Calculated properties

1. ScTiN2 (P4/mmm): PET-OMat-S (machine-learned potential) volume 10.5 Å³/atom
2. PbSnSe2 (P4/nmm, No. 129), neutral hydrogen interstitial (H_i), 32-atom cell, from the pure elements: DFT-LDA (remark: doubtful) formation energy 0.96 eV
3. Na2ZnSnO4(010) surface (C2/m, No. 12), 4.7 Å film: SevenNet-0 (machine-learned potential) surface energy per unit area 1.17 J m⁻²
4. Al8SbAs5Bi2 (I-42m): PET-OMAD-S (machine-learned potential) bulk modulus B 57 GPa
5. β-Ge3N4 (P63/m): PBEsol0 theoretical maximum gap around the Fermi energy 3.999 eV, theoretical E_LUMO − E_HOMO 3.999 eV
6. GeSSe, 2D slab: r2SCAN meta-GGA (remark: doubtful) conduction band minimum below the vacuum level 5.87 eV
7. MgZn2O3 (Cm, No. 8), neutral vacancy on the oxygen sublattice (V_O) (site 4 of 6), 36-atom cell: HSE06 hybrid DFT theoretical maximum gap around the Fermi energy 2.923 eV, theoretical E_LUMO − E_HOMO 2.923 eV [expt.: MgZn2O3 (alloy, P63mc): band gap 3.99 eV (film, optical transmission)]
8. CuAgO (Cmme, No. 67): r2SCAN meta-GGA formation energy per atom -0.36 eV per atom
9. SnBiSbTe4, 2D slab: DFT (PBE) ionisation energy 5.05 eV
10. SiO2, (100) film, about 8 Å thick: r2SCAN meta-GGA conduction band minimum below the vacuum level 3.66 eV
11. Bi3SbSeTe5 (Cm), (010) surface, 4.3 Å film: DFT (PBEsol) mean NN distance 2.777 Å, z_max − z_min of the slab's atomic positions 3.948 Å, shortest interatomic distance 2.569 Å
12. chalcopyrite CuInSe2 (I-42d, No. 122), neutral vacancy on the selenium sublattice (V_Se), 32-atom cell: DFT (PBE) theoretical E_LUMO − E_HOMO 0.092 eV
13. HfZr2MoC4(010) surface (Cm, No. 8), 4.9 Å film: DFT (PBE) density of states within about 0.2 eV of the Fermi energy 0.454 states/eV per atom
14. Ta2AgCu3 (P3m1, No. 156): DFT (PBEsol) density of states within about 0.4 eV of the Fermi energy 0.561 states/eV per atom
15. HfZrSi2, slab cut parallel to the (001) plane, about 12 Å thick (on the ordered crystal's own axes), with Nb for the outermost Zr: DFT (PBE) density of states within about 0.2 eV of the Fermi energy 0.508 states/eV per atom
16. MoC, slab cut parallel to the (10-10) plane, about 8 Å thick, with As for the outermost C: DFT (PBE) work function φ 4.87 eV